1. monoclinic rubidium magnesium tin sulfide (Rb₂MgSnS₄) in C2, No. 5: r2SCAN+rVV10 atomic volume 30.4 Å3/atom
2. tetragonal magnesium indium aluminum sulfide (MgInAlS₄) in I-4, No. 82: PBE atomic volume 24.2 Å3/atom
3. tetradymite (Bi₂Te₂S) in R-3m, No. 166: r2SCAN+D4 atomic volume 32.3 Å3/atom; vs experiment: volume = 32.48 Å³/atom (diffraction)
4. cubic Hg₃C₂H₂ in I2₁3, No. 199: HSE06+D3 atomic volume 43.6 Å3/atom
5. Mn4FeCo7Si4 in P-43m: r²SCAN atomic volume 10.8 Å3/atom
6. tetragonal dysprosium scandium germanide (DyScGe) in I4/mmm, No. 139: r²SCAN atomic volume 23.1 Å3/atom
7. beta-tungsten monoboride in Cmcm, No. 63: r²SCAN atomic volume 10.3 Å3/atom; vs experiment: WB (I41/amd): volume = 10.27 Å³/atom (diffraction)
8. MgFe2SnS6 in P-3m1: r²SCAN atomic volume 21.9 Å3/atom